First-principles data

formula, symmetry, system, experiment, functional, remark, result
cesium hexafluoronickelate(IV), Fm-3m, -, -, DFT (r2SCAN), -, hole self-trapping energy 0.71 eV; depth of the in-gap state of the self-trapped hole 1.60 eV
Ti/Si(110) interface with an interlayer of 1 atomic layers of BeTe, -, -, -, PBEsol line-up and work functions (HSE06 valence edge cancels), -, S parameter for Fermi-level pinning 0.15
Br5InSTi, P-1, -, -, r2SCAN+rVV10, -, magnetization M 0.0 Bohr magnetons per atom
FeNbO6Ra2, P6_3mc, -, -, DFT (r2SCAN), -, magnetization M 0.0 Bohr magnetons per atom
calcium magnesium silicide, P4/nmm, -, "CaMgSi (Pnma): volume 22.68 Å³/atom (100 K, diffraction)", DFT (r2SCAN), -, atomic volume 23 A^3/atom
Pd8P, Pnma, (012) surface, -, DFT (r2SCAN), -, vacuum work function 5.0 eV
K2BeZnP2, Pmmn, -, -, r2SCAN+rVV10, -, atomic volume 22 A^3/atom
CoGe2Y2, C2/m, -, -, DFT (r2SCAN), -, crystallographic density D_x 6.40 g/cc; ΔE vs. competing phases 16 meV/atom; E_coh per atom 4.92 eV per atom; density of states at the Fermi level 0.54 per eV per atom
rubidium tetrafluoroborate, P-43m, -, RbBF4 (Pnma): volume 15.61 Å³/atom (diffraction), DFT (r2SCAN), -, atomic volume 16 A^3/atom
Ca2Si12Th5, P6/mmm, -, -, r2SCAN+rVV10, -, crystallographic density D_x 6.29 g/cc; ΔE vs. competing phases 85 meV/atom; E_coh per atom 5.50 eV per atom; density of states at the Fermi level 0.45 per eV per atom
"WSe2 grown in a hydrogen ambient (10^−3.5 bar, 1100 °C, anion share 0.3) with As at a doping level of 10^17.1 cm⁻³ and given a post-growth anneal at 425 °C", -, -, -, VASP (PBEsol with hybrid band edges), -, log₁₀ of the hole density in cm⁻³ 16.44; acceptor level E_A 0.189 eV; decimal logarithm of the solubility in atoms per cubic centimetre 19.69; solute supersaturation Δμ -0.870 eV
Ge in Si(001) at +0.5% strain under Te at Δμ = −0.65 eV, -, -, -, VASP (PBE), -, surface energy γ 0.793 J/m^2; mean surface stress ⟨f⟩ -0.814 N/m; absolute chemical potential offset from the nearest phase boundary 0.43 eV; segregation energy E_seg -0.0215 eV
"GaAs with 40% AlAs, doped with 10^19 cm⁻³ Zn, grown at 650 °C with anion share 0.3", -, -, -, VASP (PBEsol), -, log₁₀ of the hole density in cm⁻³ 19.00; acceptor level E_A 0.0399 eV; decimal logarithm of the solubility in atoms per cubic centimetre 19.75; solute supersaturation Δμ -0.266 eV
"solute Zr in host Al (T = 550 °C, +1.5 GPa applied)", -, -, -, PBEsol barriers and modes in the five-frequency model, positive pressure is hydrostatic tension, log base 10 of the solute diffusivity in square centimeters per second -12.71
ClSeSr, C2/m, -, -, vdW-DF-cx, -, computed E_g 0.4 eV
SrPt, P63/mmc, -, -, DFT (r2SCAN), -, atomic volume 28 A^3/atom
PPdRa, P2_13, -, -, DFT-PBEsol, -, magnetization M 0.0 Bohr magnetons per atom
Sr2Mg2CuP3, P63/mmc, -, -, hybrid DFT (HSE06), -, computed E_g 1.2 eV
"GaSb with 10^17.5 zinc dopant atoms per cubic centimetre, synthesized at 425 °C with the anion share set to 0", -, -, -, VASP (PBEsol), -, log₁₀ of the hole density in cm⁻³ 19.50; compensating charge density (log10 of the value in cm⁻³) 13.32; decimal logarithm of the solubility in atoms per cubic centimetre 20.32; solute supersaturation Δμ -0.612 eV
BiHgO2Cl, R-3m, -, -, hybrid DFT (HSE06), -, computed direct band gap 3.19 eV
LaRu3B2, P6/mmm, -, -, DFT-PBEsol, -, crystallographic density D_x 9.65 g/cc; density of states at the Fermi level 0.62 per eV per atom
HfPSe, Pnma, -, -, DFT (r2SCAN), -, formation enthalpy -0.9 eV per atom
"GaSb, doped with 10^20.5 cm⁻³ Be, grown at 700 °C with anion share 0.85", -, -, -, our DFT code (r2SCAN), -, log₁₀ of the hole density in cm⁻³ 20.50; decimal logarithm of the solubility in atoms per cubic centimetre 20.61
CdCs2Pt3Tl4, P6/mmm, compare: mixture, -, BEEF-vdW against the same mixture, -, BEEF-vdW energy relative to the mixture of competing phases 9 meV/atom